- ZnTe (space group I-4m2), neutral H interstitial (H_{i}), under +1.6% of biaxial strain in the (001) plane, 32-atom cell: PBEsol largest host-atom relaxation distance 0.237 Å
- InScO3 (space group R3c): LDA (remark: without LO-TO splitting) highest phonon wavenumber at q = 0 (without LO–TO splitting) 643 cm^-1
- lonsdaleite (C) (space group P63/mmc), (10-11) surface, 16.4 Å film, hydrogen-capped: PBE calculated direct gap Eg,dir 2.092 eV; vs observed: bulk C (diamond, Fd-3m): smallest direct gap 7.12 eV (natural diamond, onset of direct absorption, optical absorption)
- Ag: r2SCAN+D3(BJ)-ATM mean atomic volume 17.1 Å³/atom; vs observed: volume 16.87 Å³/atom (diffraction)
- HgCdS2 (100) surface (space group Pmn2_1), 6.2 Å film: LDA ionisation energy 6.07 eV
- GeSb2S2Te2 (space group R3m): r2SCAN+rVV10 calculated direct gap Eg,dir 0.974 eV
- Nb3TaO10 (space group Pm): PBEsol density ρ 4.258 g/cm^3, average distance from each atom to its closest neighbor 1.852 Å, a 5.668 Å, b lattice parameter 3.551 Å, unit-cell edge length c 12.01 Å, angle between the a and c axes of the conventional cell 90.03 °
- cotunnite-type BaH2: PBEsol formation enthalpy -0.54 eV/atom; vs observed: formation enthalpy -177 kJ/mol (298 K)
- CdNiPt2 (010) surface (space group C2/m), 8.3 Å film: LDA (VWN) (remark: doubtful: it includes the strain energy of another functional's geometry) surface energy 2.14 J m-2
- AlIn2AsSb2 (space group Cm): SCAN calculated largest gap near EF 0.339 eV, calculated highest occupied to lowest unoccupied eigenvalue gap 0.339 eV
- Ga2AlBi3 (space group P3m1), Mg substituting for Al, 1 in 4: PBEsol a 4.488 Å, unit-cell edge length c 11.03 Å, average of the 4 shortest interatomic distances from the doping site 2.803 Å, change in cell volume per atom 0.614 %
- In (space group Fm-3m), (110) surface, 10.1 Å film: PET-OMAD-S (machine-learned potential) surface energy 0.47 J m-2; vs observed: In (I4/mmm): mean surface energy 0.63 J/m² (generally measured just below the melting point)
- bridgmanite (MgSiO3), (001) surface, 4.7 Å film: LDA surface energy 1.60 J m-2
- V2CN (space group P4/mmm), Ta substituting for V (next to 4 C and 2 N), 1 in 16: r2SCAN electronic density of states near the Fermi level (within about 0.4 eV) 0.644 states/eV per atom
- Ga4Se3S (space group P3m1), neutral S vacancy defect (VS), 32-atom cell, from the pure elements: LDA (remark: doubtful: it includes the strain energy of another functional's geometry) defect formation enthalpy ΔHf 3.48 eV
- SnHfS2Se2 (space group Pm): HSE03 calculated electronic band gap 0.00 eV
- Ta2ScYO8 (space group P2): MACE-MPA-0+D3(BJ) (machine-learned potential) G_VRH 35.11 GPa, E_Hill 96.81 GPa, highest zone-center phonon frequency of the computed cell 805.1 cm^-1, mixing energy relative to ScTaO4 and YTaO4 in the P2/c structure 18.73 meV atom⁻¹, polycrystalline Poisson's ratio ν (Hill average) 0.379, polycrystalline P-wave velocity 5.069 km/s
- KNbO3 (space group P4mm): PBE calculated largest gap near EF 1.595 eV, calculated highest occupied to lowest unoccupied eigenvalue gap 1.595 eV
- InGa2P3 (space group I-4m2): LDA (remark: doubtful: it includes the strain energy of another functional's geometry) formation enthalpy -0.32 eV/atom
- Al2AsSb (100) surface (space group P-4m2), 10.6 Å film: PBE average distance from each atom to its closest neighbor 2.552 Å, slab thickness d between the centres of the outermost atoms 9.231 Å, shortest interatomic distance 2.444 Å
- CuAgBaO2 (space group C2/c): MACE-MPA-0 (machine-learned potential) incompressibility 51 GPa
- TaV4, (110) film, about 8 Å thick ({321} on the underlying cubic axes), with Nb for the outermost V: PBE average distance from each atom to its closest neighbor 2.537 Å, out-of-plane distance between the outermost atoms 7.252 Å
- Al2Cu (space group P-3m1), under +2% of biaxial strain in the (0001) plane ({111} on the underlying cubic axes): LDA (remark: doubtful) electronic density of states near the Fermi level (within about 0.4 eV) 0.294 states/eV per atom
- Tl3As5O9 (space group P31m), isolated sheet, 1 layer: SCAN calculated electronic band gap 2.39 eV
- 1T-TaS2, isolated sheet, 2 layers: WC electronic density of states near the Fermi level (within about 0.2 eV) 0.490 states/eV per atom
- GeSb2Te4 (space group R-3m), substitutional In impurity at the Ge site (InGe), 1 in 4: rev-vdW-DF2 (remark: doubtful: it includes the strain energy of another functional's geometry) substitution energy E_sub -0.79 eV
- AlGaInP3 (space group P3m1): PBEsol (remark: without LO-TO splitting) highest phonon wavenumber at q = 0 (without LO–TO splitting) 435 cm^-1
- MgGaInO4 (11-20) surface (space group R3m), 8.4 Å film: LDA electron affinity (EA) 4.45 eV
- Mo3Ta3N4 (space group P4mm), substitutional O impurity at the N site (ON) (site 4 of 4), 5% O: r2SCAN electronic density of states near the Fermi level (within about 0.4 eV) 0.296 states/eV per atom
- In2TeS, sheet: r2SCAN electron affinity (EA) 3.64 eV
- Cd2SSe (space group P3m1), substitutional Sb impurity at the S site (SbS), 1 in 9: HSE06@PBE (remark: doubtful) calculated largest gap near EF 0.599 eV
- hexagonal La2O3 (space group P-3m1): HSE06@PBE calculated electronic band gap 5.79 eV; vs observed: band gap 5.4 eV